{"formula": "3R-MoSSe", "case": "2D sheet, layer count 1", "xc": "PET-MAD-S 1.6+D3(BJ) (machine-learned potential)", "cleavage energy [J/m²]": 0.46}
{"formula": "GeSiSn₂", "sg": "P3m1", "xc": "PET-OMAD-S (machine-learned potential)", "formation energy [eV per atom]": 0.16}
{"formula": "CaCuP", "sg": "P6₃/mmc", "case": "(112̄0) slab, 8.1 Å slab", "xc": "PBE", "mean distance to the nearest neighbour [Å]": 2.463, "distance between the film's outermost nuclei [Å]": 6.047, "shortest distance between two atoms [Å]": 2.230}
{"formula": "magnesium oxide", "sg": "F4̄3m", "experimental value": "MgO (Fm-3m): volume 9.34 Å³/atom (diffraction)", "xc": "rigid-ion Morse (force field)", "volume [Å³ per atom]": 12.1}
{"formula": "AlGaIn₂O₆", "sg": "R3", "case": "Zn atom occupying an Al lattice site, 1 out of 4", "xc": "PBE", "calculated widest gap near the Fermi level [eV]": 1.731, "calculated gap between filled and empty levels [eV]": 0.000}
{"formula": "CHfN₂Ti₂", "sg": "P3̄m1", "case": "neutral Hf vacancy defect, 24-atom supercell, elemental reference states", "xc": "PET-MAD-S 1.6 (machine-learned potential)", "formation energy [eV]": 3.56}
{"formula": "Mo2SeTe3", "sg": "P3m1", "case": "As substituting for Se, 1 in 4", "xc": "LDA", "remark": "doubtful: it includes the strain energy of another functional's geometry", "substitution energy [eV]": 1.09}
{"formula": "2H-molybdenum ditelluride", "sg": "P6₃/mmc", "case": "2D sheet, thickness of 4 layers", "xc": "rev-vdW-DF2", "electron effective mass [electron masses]": 0.53}